First-principles data

- VTi$_{2}$B$_{6}$ [P6/mmm]: r2SCAN-L V/N 8 Å³ per atom
- NiPtZr$_{2}$Ge$_{2}$ [R3m]: MACE-MPA-0 (machine-learned potential) V/N 19 Å³ per atom
- barium titanium trisulfide (BaTiS$_{3}$) [R$\bar{3}$c]: MACE-MPA-0 (machine-learned potential) V/N 22 Å³ per atom; vs experimental value: BaTiS3 (P63/mmc): volume 22.92 Å³/atom (diffraction)
- Pb4Sn2S2TeSe3 [C2]: r²SCAN V/N 29 Å³ per atom
- bcc tellurium(VI) fluoride [Im$\bar{3}$m]: r2SCAN+D3(BJ) (remark: doubtful: two programs disagree under rev-vdW-DF2) V/N 17 Å³ per atom
- InAg$_{4}$Y [F$\bar{4}$3m]: SCAN+rVV10 V/N 20 Å³ per atom
- AgSnSb [F-43m]: revTPSS V/N 26 Å³ per atom
- Ga$_{5}$ScN$_{6}$ [P3m1]: TM V/N 12 Å³ per atom
- LuNbS₄ [C2/c, no. 15]: GGA-PBEsol V/N 20 Å³ per atom
- GaAl2As3 [I-4m2], at 1 GPa: GFN1-xTB (tight binding) V/N 22 Å³ per atom
- ilmenite-type zinc tin trioxide [R$\bar{3}$], uniaxial strain ∥ [0001]: +3.6%: GGA-PBEsol V/N 12 Å³ per atom
- Ba2CuIn [Fm-3m]: r²SCAN V/N 35 Å³ per atom
- NaSbOCl$_{4}$ [C2/m]: LDA V/N 21 Å³ per atom
- GaZnPdSr [R3m]: r²SCAN V/N 23 Å³ per atom
- TiSrBaS$_{4}$ [P2$_{1}$/m]: MACE-MPA-0 (machine-learned potential) V/N 28 Å³ per atom
- W$_{3}$MoZr$_{6}$ [Amm2]: SG4 V/N 19 Å³ per atom
- Ba3SSe2 [P-3m1]: r²SCAN V/N 35 Å³ per atom
- lithium aluminum iodide (LiAlI$_{4}$) [I$\bar{4}$]: LDA V/N 36 Å³ per atom
- W$_{4}$S$_{3}$Se$_{5}$ [P3m1]: r2SCAN+rVV10+SOC V/N 20 Å³ per atom
- AlIn$_{3}$P$_{3}$N [Pmm2]: GGA-PBEsol V/N 21 Å³ per atom
- zinc fluorotitanate (ZnTiF$_{6}$) [R$\bar{3}$]: r2SCAN+D3(BJ)-ATM V/N 13 Å³ per atom
- Na4LiI5 [Immm]: HSE V/N 33 Å³ per atom
- OsRbCsO$_{2}$F$_{4}$ [Cm], under biaxial strain of +3% in the (001) plane: SevenNet-l3i5 (machine-learned potential) V/N 20 Å³ per atom
- PdK$_{2}$S$_{3}$ [C2/m]: r²SCAN V/N 23 Å³ per atom
- platinum monosulfide (PtS) [P4$_{2}$/mmc], external pressure of 6 GPa: r²SCAN V/N 18 Å³ per atom; vs experimental value: PtS (P42/mmc) at ambient pressure: volume 18.36 Å³/atom (diffraction)
- SnVZr [I4/mmm]: GGA-PBEsol V/N 19 Å³ per atom
- CaInAuAl [Cmc21]: r²SCAN V/N 22 Å³ per atom
- TaRhBa$_{2}$O$_{6}$ [Fm$\bar{3}$m]: PET-MAD-S 1.6 (machine-learned potential) V/N 13 Å³ per atom
- lanthanum indium oxide (LaInO$_{3}$) [P6$_{3}$/mmc]: r²SCAN V/N 16 Å³ per atom; vs experimental value: LaInO3 (Pnma): volume 13.97 Å³/atom (295 K, diffraction)
- ZnMgSe$_{2}$ [R$\bar{3}$m], under biaxial strain of -1.2% in the (10$\bar{1}$0) plane: LDA V/N 19 Å³ per atom
- GaAl$_{3}$As$_{2}$BiSb [Cm]: WC V/N 27 Å³ per atom
- ZrTi2O6 [Cm], at 10 GPa: r²SCAN V/N 11 Å³ per atom